{"compound": "platinum(IV) sulfide", "space_group": "#164", "system": "(0001) biaxial strain, ε = -1%", "method": "GFN1-xTB (tight binding)", "cell volume per atom [Å³/atom]": 16.0, "lab value": "unstrained PtS2 (P-3m1): volume 18.26 Å³/atom (diffraction)"}
{"compound": "Ga3AlP4", "space_group": "R3m", "system": "at 6 GPa", "method": "PBE", "cell volume per atom [Å³/atom]": 19.5}
{"compound": "cubic strontium titanium oxide", "system": "(110) biaxial strain, ε = -2.4%", "method": "rigid-ion Morse (force field)", "cell volume per atom [Å³/atom]": 11.7, "lab value": "unstrained SrTiO3 (Pm-3m): volume 11.91 Å³/atom (diffraction)"}
{"compound": "YCo2Ge2", "space_group": "#139", "method": "PBE", "cell volume per atom [Å³/atom]": 15.9}